Simulation summary

At the PET-OMAD-S (machine-learned potential) level, orthorhombic MgSiN2 in Pna2_1, orthorhombic shows a formation energy of -1.31 eV per atom.

Measurements on NiWO4 (P2/c) find a volume of 10.65 Å³/atom (diffraction). According to PBE, NiWO4 in P2/c has a volume of 10.9 Å³ per atom.

In the lab, K2WBr6 (phase not stated) shows a formation enthalpy of -1085 kJ/mol (single crystal, 298 K). At the PET-OMat-S (machine-learned potential) level, K2WBr6 in Fm-3m, cubic shows a formation energy of -1.18 eV per atom.

According to PBE, the (001) surface of NiS2 in Pnma, orthorhombic (8.3 Å film) has a mean distance to the nearest neighbour of 2.173 Å, a distance between the film's outermost nuclei of 7.641 Å and a shortest distance between two atoms of 2.052 Å.